Calculated properties

- As3 B4 P1 (P-43m): DFT (r2SCAN) volume 13 Å³/atom
- CaLa2Ag6 (P6/mmm): PET-OMat-S (machine-learned potential) volume 25 Å³/atom
- Al2 Ga2 In2 Se1 Te5 (Cm): HSE06+D3 volume 32 Å³/atom
- Hf1 Mo1 Nb2 (P4/mmm): PET-MAD-S 1.6 (machine-learned potential) volume 18 Å³/atom
- barium cobaltite (Cmcm): PET-OMat-S (machine-learned potential) volume 16 Å³/atom [measured: BaCoO3 (P-6m2): volume = 13.11 Å³/atom (diffraction)]
- cubic barium stannate: DFT (PBEsol) volume 14 Å³/atom [measured: volume = 13.87 Å³/atom (diffraction)]
- LaYSc2Zn2In2 (P-4m2): r2SCAN+SOC volume 24 Å³/atom
- TiFeAl2 (F-43m): vdW-DF2 volume 14 Å³/atom
- Mn1 Pd1 Te2 (R3m): r2SCAN+rVV10 volume 26 Å³/atom
- Bi4 Hf1 Nb1 Si4 Zr2 (I4mm): DFT (r2SCAN) volume 21 Å³/atom
- Hf2PdAg3 (P4mm): DFT (r2SCAN) volume 18 Å³/atom
- Au5Ag4Al (P4/mmm): PET-MAD-S 1.6 (machine-learned potential) volume 17 Å³/atom